DFT results

## ordered GeAs0.75P1.25 in Cm
HSE06 hybrid DFT results
calculated bandgap energy: 2.07 eV

## Ca2TiO4 in P4_2/ncm
r2SCAN meta-GGA results
remark: without LO-TO splitting
highest phonon wavenumber at q = 0 (without LO–TO splitting): 832 1/cm

## Na3AlAs2 in Ibam
r2SCAN+rVV10 results
frequency of the lowest-lying optic mode at the zone centre: 67 1/cm
highest phonon frequency at Γ with the non-analytical term correction: 361 1/cm

## HfSe2 in R3m, no spin
r2SCAN+rVV10 results
volume: 25.1 Å^3/atom

## BaTaO3 in Pm-3m
r2SCAN meta-GGA results
logarithmic average phonon frequency ω_log: 33.9 meV
twice the first moment of the Eliashberg function α²F(ω) in r2SCAN: 478 meV²

## NaNbS3 in R3c
r2SCAN meta-GGA results
r2SCAN electronic dielectric constant: 10.63

## double perovskite Ba2ScSbO6, start: r²SCAN
G0W0@r2SCAN results
lowest direct r2SCAN+G0W0 bandgap: 6.19 eV
lowest direct bandgap relative to the fundamental bandgap (one-shot GW from r2SCAN): 0.02 eV
measured: band gap = 4.2 eV (powder, diffuse reflectance)

## cubic CaZrF6, compare: mixture
PBEsol against the same mixture results
E(compound) − E(competing-phase mixture) in PBEsol: -4 meV atom⁻¹

## GaAlSiO4 in P6_3
r2SCAN+rVV10 results
magnetization M: 0.00 μB/atom

## CsSn(CO3)F in Cm
r2SCAN meta-GGA results
formation enthalpy: -1.88 eV per atom

## (HF)2(OF2) in Cm
the Bethe-Salpeter equation for an X-ray absorption spectrum (on r2SCAN's bands) results
σ_abs at the first O K-edge XAS peak (BSE): 10.834 Mb

## D03 YMg3 in Fm-3m
r2SCAN meta-GGA results
r2SCAN square-wire resistivity ρ (w = 8 nm, T = 300 K): 28.6 μΩ-cm

## Ac3GaBr3 in Pm-3m
r2SCAN+rVV10 results
formation enthalpy: -1.54 eV per atom

## Ca2Cu in I4/mmm
r2SCAN meta-GGA results
minimum over directions of the r2SCAN phonon-limited resistivity ρ at 300 K: 13.51 μΩ-cm
ρ_max/ρ_min over crystal directions in r2SCAN: 1.13
phonon contribution to the resistivity at 77 K (Ziman formula, r2SCAN meta-GGA): 2.96 μΩ-cm
temperature coefficient of the phonon-limited resistivity at 300 K in r2SCAN: 0.346 % per K
Drude mean free time of electrons at 300 K from the r2SCAN functional: 14.1 fs
r2SCAN plasma frequency: 4.86 eV

## Li2C6I in R3m
r2SCAN+rVV10 results
formation enthalpy: -0.32 eV per atom

## AlB2-type LuB2 in P6/mmm
PBEsol with the coupling to phonons results
γ: 2.89 mJ/(mol K²)

## ScSeCl in Pmmn
r2SCAN+D4 results
frequency of the lowest-lying optic mode at the zone centre: 88 1/cm
highest phonon frequency at Γ with the non-analytical term correction: 340 1/cm

## Tl4MoO5 in I4
DD-r2SCANH with spin-orbit coupling results
DD-r²SCANH Eg(min. direct) − Eg(fundamental): 0.04 eV

## KTa(PO4)2 in R-3
r2SCAN meta-GGA results
highest Γ-point phonon frequency without LO–TO splitting: 1295 1/cm
Raman shift of the strongest line from 120 to 400 cm⁻¹: 374 1/cm
scattering efficiency S of the strongest band at Raman shifts from 120 to 400 cm⁻¹: 122.9 10⁻⁹ per cm and steradian
Raman efficiency summed over all non-longitudinal modes between 120 and 400 cm⁻¹: 161.5 10⁻⁹ per cm and steradian
area of the dominant Raman band in the 120–400 cm⁻¹ window normalised to the whole-spectrum area: 31 %

## RbEuCl3 in Pm-3m
time-dependent LDA results
main EELS peak energy (TDDFT): 21.2 eV

## Ba3ZnMoO7 in Cmcm
r2SCAN with independent particles and HSE06's gap results
IPA optical dielectric constant: 4.70
V-number: 17.3
polarization-dependent absorption edge shift: 0.02 eV
theoretical maximum solar cell efficiency for a film 500 nm thick: 1.5 %
linear absorption coefficient at a wavelength of 589 nm: 0.00 per μm

## LiRh6P4 in P-6m2
isotropic Eliashberg theory in PBEsol results
superconducting transition temperature from isotropic Eliashberg theory: 0.7 K

## KZn2ScS4 in P-3m1
HSE06 hybrid DFT results
calculated minimum direct energy gap: 3.47 eV

## Cs3GeI3Br2 in Cmcm
r2SCAN+rVV10 results
formation enthalpy: -1.42 eV per atom

## Hg2IBr in I4mm
rev-vdW-DF2 results
formation enthalpy: -0.31 eV per atom

## IrAsS in Pca2_1
r2SCAN meta-GGA results
calculated bandgap energy: 1.67 eV

## In2TiOF4 in Pnma
HSE06 hybrid DFT results
calculated minimum direct energy gap: 2.57 eV

## Pd4AuTl3Se2 in I4/mmm
r2SCAN+rVV10 results
volume: 20.6 Å^3/atom

## orthorhombic CaZrO3 in Pnma
r2SCAN meta-GGA results
mh* along the heaviest direction: 6.11 m_0
energy separation to the next band at the valence band maximum: 0.07 eV
minimum energy separation to the next conduction band for states near the CBM: 0.08 eV
smallest separation ΔE_min to the next band for near-edge hole states: 0.00 eV
energy separation between the CBM and the opposite-spin conduction band edge: 0.00 eV
depth of the highest opposite-spin valence state below the valence band maximum: 0.00 eV

## NaCoBeH6 in P3m1
r2SCAN meta-GGA results
maximum thickness-extensional electromechanical coupling k_t²: 6.9 %
highest longitudinal piezoelectric stress constant: 0.53 C/m²
hydrostatic piezoelectric coefficient dh: 11.8 pC/N
minimum principal piezoelectric strain coefficient for a field along the polar axis: 2.7 pC/N

## ReIrP in F-43m
DFT (PBEsol) results
magnetization M: 0.00 μB/atom

## IrSbS in Pmn2_1
r2SCAN meta-GGA results
volume: 19.4 Å^3/atom
measured: IrSbS (Pca21): volume = 18.23 Å³/atom (diffraction)